{"formula": "KLiTe", "sg": "P4/nmm", "xc": "GW (G₀W₀@PBE)", "calculated energy band gap [eV]": 3.9}
{"formula": "ordered In0.5Ga0.5N", "sg": "Cm, no. 8", "case": "+1% uniaxial deformation along [001]", "xc": "PBE+D3(BJ)", "calculated energy band gap [eV]": 0.4, "lab value": "In0.5Ga0.5N (alloy, wurtzite, P63mc): band gap = 1.75 eV (film, 295 K, optical absorption)"}
{"formula": "Co1 Ni1", "sg": "P4/mmm, no. 123", "case": "+1.5% biaxial strain parallel to (001)", "xc": "PBEsol", "calculated energy band gap [eV]": 0.0}
{"formula": "Au5 Bi1", "sg": "R32, no. 155", "case": "uniaxially strained by +1.6% along [1-100], zero transverse strain", "xc": "PBE+D3", "calculated energy band gap [eV]": 0.0}
{"formula": "Al2 Ga1 In1 S6", "sg": "R3, no. 146", "xc": "r2SCAN+rVV10", "calculated energy band gap [eV]": 2.0}
{"formula": "cubic perovskite SrZrO3", "case": "at p = 1.5 GPa", "xc": "r2SCAN", "calculated energy band gap [eV]": 4.0}
{"formula": "Ta2Nb5C7", "sg": "C2/m", "xc": "PBEsol", "calculated energy band gap [eV]": 0.0}
{"formula": "Pt1 Se1 Sn1", "sg": "P2_13, no. 198", "xc": "HSE06", "calculated energy band gap [eV]": 0.7}